First-principles data

monoclinic Y<sub>5</sub>HfN<sub>6</sub> (space group C2/m) | r2SCAN | mean Bader atomic volume of yttrium: 12.9 Å^3 | mean Bader atomic volume of hafnium: 11.5 Å^3 | mean Bader atomic volume of nitrogen: 15.3 Å^3
Cs2RbAlCl6 (space group Fm-3m) | HSE06 | calculated direct band gap: 6.22 eV | calculated E<sub>g</sub> (with SOC): 6.20 eV
β-ZnP2 (space group P21/c) | r2SCAN | m*<sub>DOS</sub> (electrons): 0.51 m0 | effective density of states for electrons at room temperature: 9e+18 per cm³ | ΔE to next CB: 0.16 eV | m<sub>h</sub>: 0.43 m0 | density-of-states mass m<sub>d</sub>* for holes: 1.2 m0 | hole effective density of states (Nv) at room temperature: 3.4e+19 per cm³ [observed: hole mass = 4.27 m_e (along a, exciton reflectivity and transmission spectra)]
C16H12Cl2O2S (space group P-1) | r²SCAN + spin-orbit coupling | valence-band spin splitting: 0.00 meV | spin-splitting parameter α of the valence band: 0.00 eV Å | spin-orbit-induced spin splitting in the conduction band: 0.00 meV | conduction-band spin-splitting coefficient α: 0.00 eV Å
monoclinic LiNpCl<sub>6</sub> (space group C2/m) | r²SCAN+rVV10 | principal component of the electric field gradient at the lithium site: 0.081 ×10²¹ V/m² | η of the EFG at Li: 0.17 | absolute value of the nuclear quadrupole coupling constant of lithium: 0.078 MHz | highest ν<sub>NQR</sub>(Li): 0.039 MHz
cubic Ta<sub>6</sub>PtSb (space group Pm-3) | r2SCAN | principal component of the electric field gradient at the tantalum site: 14.4 ×10²¹ V/m² | η of the EFG at Ta: 0.65 | absolute value of the nuclear quadrupole coupling constant of tantalum: 1107 MHz | highest ν<sub>NQR</sub>(Ta): 227 MHz | principal component of the electric field gradient at the platinum site: 0.00 ×10²¹ V/m² | principal component of the electric field gradient at the antimony site: 0.00 ×10²¹ V/m²
orthorhombic RbNaAu<sub>2</sub>Se<sub>2</sub> (space group Amm2) | r²SCAN+rVV10 | m<sub>h</sub>* along a: 0.63 m0 | b-axis hole effective mass: 0.88 m0 | hole eff. mass (c direction): 2.3 m0
barium gadolinium niobate double perovskite (space group I4/m) | r2SCAN | ⟨q<sub>Bader</sub>⟩(Ba): 1.58 e | ⟨q<sub>Bader</sub>⟩(Gd): 2.12 e | ⟨q<sub>Bader</sub>⟩(Nb): 2.86 e | ⟨q<sub>Bader</sub>⟩(O): -1.36 e